Simulation summary

At the r2SCAN+rVV10 level, Ba₂MnAs₂ in Ibam shows a computed least direct gap of 0.91 eV.
According to DFT-r2SCAN, LiSrAs in Pnma has a computed least direct gap of 1.50 eV.
At the r2SCAN+U level, YVO₃ in C2/c shows a computed least direct gap of 1.28 eV. In experiments on YVO3 (perovskite, Pnma), the band gap is 1.7 eV (single crystal, RIXS at O K edge).
According to DFT-r2SCAN, MgZn₂WN₄ in I4̄2m has a computed least direct gap of 2.67 eV and a computed band gap with spin-orbit coupling of 2.60 eV.
According to DFT-r2SCAN, ordered Mg₀.₂₅Zn₀.₇₅S in Pm has a computed least direct gap of 2.94 eV. As measured, Mg0.25Zn0.75S (alloy, P63mc) has a band gap of 3.95 eV (film, 300 K, optical transmission).
At the DFT-r2SCAN level, BaSn(AsO4)2 in C2/m shows a computed least direct gap of 3.76 eV and a computed band gap with spin-orbit coupling of 3.67 eV.
At the DFT-r2SCAN level, ZrSnF6 in Fm-3m shows a computed least direct gap of 4.64 eV and a computed band gap with spin-orbit coupling of 4.58 eV.
At the r2SCAN+rVV10 level, CsTbCdTe3 in Cmcm (remark: 4f levels left out) shows a computed least direct gap of 1.87 eV, a computed band gap with spin-orbit coupling of 1.56 eV and a computed least direct gap with spin-orbit coupling of 1.62 eV.